DFT results

triclinic In$_{4}$Al$_{2}$B$_{2}$Sb$_{3}$As$_{5}$ in P1, triclinic was studied in HSE06 (remark: doubtful: it includes the strain energy of another functional's geometry), where its energy per atom referenced to the Amm2 atomic arrangement equals 24.61 meV/atom.

Within rev-vdW-DF2, orthorhombic ScB$_{7}$N$_{8}$ in Amm2, orthorhombic is found to have an electron effective mass of 1.33 m0.

A nanosheet of Bi$_{2}$Te$_{2}$S was studied in RPBE+D3, where its orientationally averaged effective hole mass (harmonic average) equals 0.369 m0.

Within PBE, LaCu2 in P6/mmm is found to have an atomic volume of 20.5 Å^3/atom. When it is measured, the volume is 20.76 Å³/atom (diffraction).

Within LDA, monoclinic ordered Sn$_{0.5}$Si$_{4.5}$C in Cm, monoclinic is found to have a formation enthalpy of 0.23 eV per atom.

Within MACE-MPA-0 (machine-learned potential), trigonal CsVMo$_{2}$O$_{8}$ in P$\bar{3}$m1, trigonal (P = 2 GPa) is found to have an atomic volume of 19.1 Å^3/atom. When CsVMo2O8 (P-3m1) at ambient pressure is measured, the volume is 18.45 Å³/atom (diffraction).

Within PET-OMat-S (machine-learned potential), rhombohedral MgHgBe$_{3}$S$_{5}$ in R3m, rhombohedral is found to have an atomic volume of 18.3 Å^3/atom.

Within HSE06, orthorhombic KBiSn$_{2}$O$_{6}$ in Amm2, orthorhombic is found to have a computed bandgap of 2.54 eV.

Within PBE+U, tetragonal Na$_{2}$MnTiF$_{8}$ in I$\bar{4}$, tetragonal is found to have a highest spin moment of any atom of 4.650 Bohr magnetons.

monoclinic ordered Hg$_{0.5}$Zn$_{0.5}$Se$_{0.25}$Te$_{0.75}$ in Pm, monoclinic (under biaxial strain of -1% in the (001) plane) was studied in PBE+D4, where its computed bandgap equals 0.00 eV.

tetragonal ordered W$_{0.5}$Mo$_{0.5}$O$_{3}$ in P4mm, tetragonal (under biaxial strain of +2% in the (001) plane) was studied in r2SCAN (remark: doubtful), where its cell parameter along the c axis equals 3.942 Å, its mean nearest-neighbor separation equals 1.831 Å, its min. Mo–1NN distance equals 1.713 Å and its strain perpendicular to the (001) plane equals -1.755 %.

cubic SrSn$_{2}$ in P4$_{3}$32, cubic was studied in PET-MAD-S 1.6 (machine-learned potential) (remark: without LO-TO splitting), where its highest optical phonon frequency at Γ equals 180 cm⁻¹.

trigonal Na$_{2}$CuBr$_{3}$ in P$\bar{3}$m1, trigonal was studied in PBE+D3(BJ) (remark: without LO-TO splitting), where its highest optical phonon frequency at Γ equals 234 cm⁻¹.

Within PBEsol, orthorhombic Sc$_{6}$GaN$_{7}$ in Immm, orthorhombic (under biaxial strain of +0.5% in the (100) plane) is found to have an elastic strain energy of 0.732 meV/atom and an average in-plane stress (σ$_{xx}$ + σ$_{yy}$)/2 (tensile > 0) of 2.373 GPa.

Within GW (G0W0@PBE), HfZrS4 in P-3m1 is found to have a computed bandgap of 1.54 eV.

fluorite CaF$_{2}$ was studied in LDA, where its incompressibility equals 102 GPa. When CaF2 (Fm-3m) is measured, the bulk modulus is 86.3 GPa (fluorite, 298 K, adiabatic, from single-crystal constants).

Within WC, rhombohedral AgFeO$_{2}$ in R$\bar{3}$m, rhombohedral (under uniaxial strain of +3% in the [1$\bar{1}$00] direction) is found to have a near-Fermi-level density of states (DOS, window half-width ≈ 0.2 eV) of 0.753 states/eV per atom, a mean Fermi velocity ⟨v$_{F}$⟩ of 1.270 10⁵ m/s, a spin polarization near the Fermi level of -91.72 % and a highest spin moment of any atom of 0.973 Bohr magnetons.

Within PBEsol, cubic CuAl$_{3}$ in Pm$\bar{3}$m, cubic is found to have an atomic volume of 14.7 Å^3/atom.

Within RPBE, orthorhombic AgBiF$_{4}$ in Cmmm, orthorhombic is found to have a lowest zone-centre optic mode frequency (negative when imaginary) of -29.52 cm⁻¹.

Within HSE06@PBE, orthorhombic K$_{3}$TaNb$_{2}$O$_{9}$ in Cmmm, orthorhombic is found to have a computed E$_{g}$ (direct) of 3.850 eV.

HfZr2TiO8 in C222 (+1% biaxial strain in the (001) plane) was studied in r2SCAN (remark: doubtful), where its orientationally averaged effective hole mass (harmonic average) equals 3.008 m0.

In3AlGa2P6 in P31m was studied in PET-OMAD-S (machine-learned potential), where its formation enthalpy equals -0.30 eV per atom.

orthorhombic Mg$_{2}$Pb$_{3}$S$_{4}$Se in Imm2, orthorhombic was studied in PET-MAD-S 1.6 (machine-learned potential), where its formation enthalpy equals -1.00 eV per atom.

Within PBEsol, tetragonal CoNiSn$_{4}$ in P4/mmm, tetragonal is found to have a near-Fermi-level density of states (DOS, window half-width ≈ 0.2 eV) of 0.391 states/eV per atom.